Calculations on MgZn3O4 in Cc with GGA-PBE yield a cell volume per atom of 12.3 Å³/atom.

Calculations on β-Ge3N4 in P63/m (-0.5% biaxial strain in the (0001) plane) with SevenNet-0 (machine-learned potential) yield a cell volume per atom of 12.6 Å³/atom.

With rev-vdW-DF2, we obtain for SbBN2 in R32, #155 (under an applied pressure of 12 GPa) a cell volume per atom of 12.8 Å³/atom.

Calculations on MoTeC2Se2 in P2/m, #10 with DFT-LDA yield a cell volume per atom of 20.2 Å³/atom.

Calculations on La2ScInO6 in Fm-3m, #225 with r²SCAN yield a cell volume per atom of 13.8 Å³/atom.

Calculations on beta-brass (CuZn) (ε_biax = -1.2% in the (110) plane) with r²SCAN yield a cell volume per atom of 12.3 Å³/atom. As measured, unstrained CuZn (Pm-3m) has a volume of 12.77 Å³/atom (diffraction).

Calculations on Ge2HfTiO6 in Fm-3m with DFT-LDA yield a cell volume per atom of 12.0 Å³/atom.

Calculations on Sr2TiRuO6 in P4/mmm (at 1.5 GPa) with PET-OMat-S (machine-learned potential) yield a cell volume per atom of 12.2 Å³/atom.

With GGA-PBE, we obtain for Co2V4Si5 in Ibam, #72 a cell volume per atom of 12.3 Å³/atom.

Calculations on monoclinic Nb6C5 in C2/m, #12 with GGA-PBE yield a cell volume per atom of 12.2 Å³/atom. Experimentally, it has a volume of 12.00 Å³/atom (diffraction).

With MACE-MPA-0 (machine-learned potential), we obtain for ordered Zn0.5Cd0.5Se in P3m1, #156 (ε_biax = +1.2% in the (0001) plane) a cell volume per atom of 27.3 Å³/atom.

Calculations on Sr2MgWO6 in P4/mcc, #124 with PET-MAD-S 1.6 (machine-learned potential) yield a cell volume per atom of 12.5 Å³/atom.

Calculations on BaZrSi2 in Amm2, #38 with MACE-MPA-0 (machine-learned potential) yield a cell volume per atom of 26.2 Å³/atom.

With rigid-ion Morse (force field), we obtain for ordered Sn0.25Si0.75O2 in P3, #143 (ε_biax = -3% in the (0001) plane) a cell volume per atom of 17.6 Å³/atom.

With MACE-MPA-0+D3(BJ) (machine-learned potential), we obtain for ordered Hg0.5Zn0.5Te in R3m, #160 a cell volume per atom of 31.8 Å³/atom.

With GGA-PBEsol, we obtain for TiSnS4 in I-4, #82 (+1.5% axial strain in the [001] direction) a cell volume per atom of 24.9 Å³/atom.

With MACE-MPA-0 (machine-learned potential), we obtain for Zn2SSe in P3m1 a cell volume per atom of 22.0 Å³/atom.

With PBE+D4, we obtain for BAl3Sb2As2 in Amm2, #38 a cell volume per atom of 23.2 Å³/atom.

Calculations on SnSSe in P6_3mc, #186 (ε_biax = +1.6% in the (0001) plane) with PET-OMat-S+D3(BJ) (machine-learned potential) yield a cell volume per atom of 24.4 Å³/atom.

With GGA-PBE, we obtain for CuZr in Pm-3m (+1.5% biaxial strain in the (111) plane) a cell volume per atom of 17.8 Å³/atom.

Calculations on TiReS4 in P-6m2, #187 (under an applied pressure of 6 GPa) with rev-vdW-DF2 yield a cell volume per atom of 16.1 Å³/atom.

Calculations on MoRe3S4Te4 in R3m, #160 (ε_biax = +1.5% in the (0001) plane) with SevenNet-l3i5 (machine-learned potential) yield a cell volume per atom of 22.7 Å³/atom.

With PBE+D3(BJ), we obtain for zinc blende GaSb (+2% axial strain in the [001] direction) a cell volume per atom of 29.6 Å³/atom.

Calculations on In6BP5As2 in I4mm, #107 with GFN1-xTB (tight binding) yield a cell volume per atom of 19.2 Å³/atom.